DFT results

Ti2VAu [Ama2] was studied in r²SCAN, where its average DOS within approximately ±0.2 eV of the Fermi level equals 0.788 states/eV per atom and its ΔE relative to P42/mmc equals -12.78 meV per atom.

Co3CuAl4 [P2/m] was studied in MVS, where its average DOS within approximately ±0.2 eV of the Fermi level equals 0.539 states/eV per atom.

Within r²SCAN, zirconium tin carbide MAX phase is found to have an average DOS within approximately ±0.2 eV of the Fermi level of 0.384 states/eV per atom, a shear modulus (VRH average) of 89.38 GPa, a Hill Young's modulus E_H of 220.4 GPa, a c11 of 248.4 GPa, a c12 of 69.61 GPa and a c13 of 86.79 GPa. When it is measured, the Young's modulus is 178 GPa.

AuCu2S2 [I4/mmm] (cell parameters taken from AuAg2S2) was studied in LDA, where its average DOS within approximately ±0.2 eV of the Fermi level equals 0.279 states/eV per atom.